[DFT (LDA)] CsCl-type YZn: atomic volume = 20.9 A^3/atom; vs experiment: volume = 22.56 Å³/atom (diffraction)